TlHgCl3 in No. 62, (100) slab, 9.1 Å film | HISS | calculated band gap 4.3 eV; vs measured: bulk TlHgCl3 (Pnma): band gap 2.74 eV (single crystal, 292 K, optical absorption edge)